Benchmark for EuGa2 (P6/mmm)

Lattice constant c
- calculated, GGA-PBEsol: 3.926 Å
- experiment: 4.52 Å (AlB2 type)

Lattice constant a
- calculated, GGA-PBEsol: 4.368 Å
- experiment: 4.345 Å (AlB2 type)

Volume
- calculated, r²SCAN: 23.75 Å³/atom
- calculated, GGA-PBE: 23.97 Å³/atom
- calculated, GGA-PBEsol: 21.62 Å³/atom
- experiment: 24.63 Å³/atom (diffraction)